Calculated properties

1. B3Zr5 (P-6m2, #187): r²SCAN net magnetic moment μ 0.00 Bohr magnetons per atom
2. BaTe4Y2 (Pnma, #62): r²SCAN V/N 36.0 Å³ per atom [experiment: volume = 34.95 Å³/atom (diffraction)]
3. Ga3Hf2 (Fdd2, #43): r²SCAN V/N 17.4 Å³ per atom [experiment: volume = 17.53 Å³/atom (diffraction)]
4. MgRu2Te5 (P21, #4): r2SCAN+rVV10 calculated smallest direct band-gap energy Eg,dir 0.42 eV
5. Li2S3Sn (C2/c, #15): r2SCANh hydrolysis energy (forming H2S) -0.02 eV per H₂O
6. Ca2Na2Nb3O12Ru (P21/m, #11), double counting: following, bands: r2scan, kelvin: 600: r2SCAN+DMFT at 600 K, paramagnetic gap in the paramagnetic DMFT spectral function 0.0 eV, DMFT long-time local moment along one axis in the paramagnetic state, maximum over sites 0.44 μ_B, largest instantaneous local magnetic moment along one axis from DMFT 1.36 μ_B
7. AlFe2Y2 (Immm, #71), double counting: fixed, bands: r2scan, kelvin: 600: r2SCAN+DMFT at 600 K with a fixed double counting, paramagnetic gap in the paramagnetic DMFT spectral function 0.0 eV, DMFT long-time local moment along one axis in the paramagnetic state, maximum over sites 1.07 μ_B, largest instantaneous local magnetic moment along one axis from DMFT 2.04 μ_B
8. aluminium orthovanadate(110) surface (F-43m, #216): r²SCAN surface energy per unit area 0.80 J/m2
9. GeSe4Zn2 (I-4, #82), light: 520, lifetime: 1, gap: HSE06, bands: semilocal: HSE06, with r2SCAN's spin-orbit correction calculated cell absorber Eg 1.92 eV
10. Cr2SSe2 (Pbcn, #60): r2SCAN+rVV10 V/N 18.3 Å³ per atom
11. Fe2RuO6 (Pbcn): r2SCAN+U mass density 5.54 g cm⁻³, ΔE vs. competing phases 24 meV per atom, density of states at the Fermi energy 0.21 per eV per atom
12. Mn3NiSc2(10-11) surface (R-3m, #166): r²SCAN surface energy per unit area 1.73 J/m2
13. B6MgMn22 (Fm-3m, #225): r²SCAN ΔHf -0.14 eV per atom
14. Mg3Mn2O5 (R-3m, #166): r2SCAN+U mass density 4.38 g cm⁻³, ΔE vs. competing phases 17 meV per atom
15. F6OSiTi (R3c, #161): r2SCAN+rVV10 V/N 14.2 Å³ per atom
16. O4SiW (I41/a, #88): r2SCAN+U calculated smallest direct band-gap energy Eg,dir 2.44 eV
17. CrTiO4 (I41md): r2SCAN+U density of states at the Fermi energy 0.038 per eV per atom
18. AuGaO5Si (Cm, #8): r²SCAN V/N 15.2 Å³ per atom
19. CuMgNiCoSe4 (P21/m): r2SCAN+rVV10 (remark: the magnetic order is undecided) net magnetic moment μ 0.14 Bohr magnetons per atom
20. Pb3SnTe4 (P4/mmm, #123): r2SCAN+rVV10 V/N 33.6 Å³ per atom
21. Ac2PdSiO6 (P21/c): r²SCAN mass density 7.65 g cm⁻³, cohesive energy 6.25 eV per atom
22. F24Hg6InNaO4Si4 (C2, #5): HSEsol calculated band gap 3.12 eV
23. F6FeLa (P21/m, #11): r2SCAN+U mass density 4.72 g cm⁻³
24. Cr2MoO6 (Pbcn, #60): HSE06 calculated smallest direct band-gap energy Eg,dir 1.54 eV
25. Ta2CoB2 (P4/mbm), (100) surface: PBEsol workfunction 4.50 eV
26. SrLaYHfO6 (P21): r²SCAN V/N 14.5 Å³ per atom
27. Y2Cr3Si4 (Cmcm), double counting: fixed, bands: pbesol, kelvin: 600: PBEsol+DMFT at 600 K with a fixed double counting magnetic-ion share of the DMFT DOS at the gap edge where that share is smaller (0 if gapless or if a wide band sets the gap) 0.00 %
28. O6TiZr2 (C2/c, #15): the RPA on formation and cohesion (on r2SCAN's orbitals) (remark: from hcp Zr and hcp Ti) ACFDT-RPA formation energy -3.46 eV per atom
29. magnesium hafnate (Pc, #7): r²SCAN net magnetic moment μ 0.00 Bohr magnetons per atom
30. As2BaGe (I-42d, #122): r²SCAN V/N 28.5 Å³ per atom
31. B4C3HfTa2W2(11-20) surface (P-6m2, #187): PBEsol workfunction 4.54 eV
32. magnesium heptaboride (Amm2, #38): HSE06 calculated smallest direct band-gap energy Eg,dir 1.58 eV